Calculated properties

With PBE+D3(BJ), we obtain for a sheet of WTiMoS6 in Cm (1 layer) a cleavage energy E_cl of 0.6 J/m2.
With DFT-PBEsol, we obtain for a thin (100)-oriented layer of Ni2Ag3 (about 8 Å thick, with Au for the outermost Ag) a maximum atom-resolved spin moment of 0.405 μ_B.
With DFT-PBEsol, we obtain for Mo4S3Te2Se3 in Pm a calculated VBM–CBM gap of 0.7 eV.
With PET-OMat-S (machine-learned potential), we obtain for Ta2CrWN4 in Pm, no. 6 a TaWN2–TaCrN2 mixing energy (P-6m2 endmembers as reference) of -19.73 meV per atom.
Calculations on the (110) surface of WPt in P4/mmm (11.6 Å film) with DFT-PBE yield an average DOS within approximately ±0.2 eV of the Fermi level of 0.899 states/eV per atom.
With DFT-PBE, we obtain for Cr5Te5S3 in Cm, no. 8 a calculated VBM–CBM gap of 0.0 eV.
With MACE-MPA-0 (machine-learned potential), we obtain for La5YTa2O14 in C2/m, no. 12 a modulus of rigidity (Hill average) of 66.00 GPa, a Hill-averaged Young's modulus of 168.7 GPa, a maximum zone-centre vibrational frequency of the computational cell of 839.6 cm⁻¹, a VRH Poisson's ratio of 0.278, a longitudinal acoustic velocity (polycrystalline average) of 5.574 km/s and a transverse wave speed c_T in a polycrystalline solid of 3.092 km/s.
With DFT-PBEsol, we obtain for Bi substituting for Mn in Cr2MnO4 in I41/amd (1 in 4) (remark: doubtful) a substitutional energy of 3.1 eV.
Calculations on the (010) surface plane of BiSbSe3 in Cc, no. 9 (11.2 Å film) with DFT-PBEsol yield a γ_surf of 0.2 J/m2.
With DFT-PBE, we obtain for a Mo_Ru center in Ru2CoNiAl4 in R-3m, no. 166 (1 in 8) an average DOS within approximately ±0.4 eV of the Fermi level of 0.380 states/eV per atom.
Experimentally, MoSSe (P3m1) has a = 3.25 Å (film, 1 layer, 13 K, STM height profile). With PBE+D3(BJ), we obtain for MoSSe in P3m1, no. 156 a lattice constant a of 3.211 Å and a c-axis length of 24.81 Å.
With DFT-PBEsol, we obtain for a Cl_Te center in palladium ditelluride in P-3m1, no. 164 (under +0.8% of biaxial strain in the (0001) plane, 1 in 18) an average DOS within approximately ±0.4 eV of the Fermi level of 0.453 states/eV per atom.
Calculations on Te3Se5 in Pm-3m, no. 221 with DFT-PBEsol yield a calculated VBM–CBM gap of 0.0 eV.
With SevenNet-l3i5+D3(BJ) (machine-learned potential), we obtain for ordered Mg0.5Hg0.25Zn0.25Se in Cm, no. 8 an incompressibility of 50 GPa.
Calculations on a neutral Ta vacancy in VTaC2 in R-3m (28-atom cell) with DFT (r2SCAN) yield an average DOS within approximately ±0.4 eV of the Fermi level of 0.358 states/eV per atom.
With DFT-PBEsol, we obtain for In2GaAsP2 in Cc, no. 9 a formation enthalpy of -0.2 eV atom⁻¹.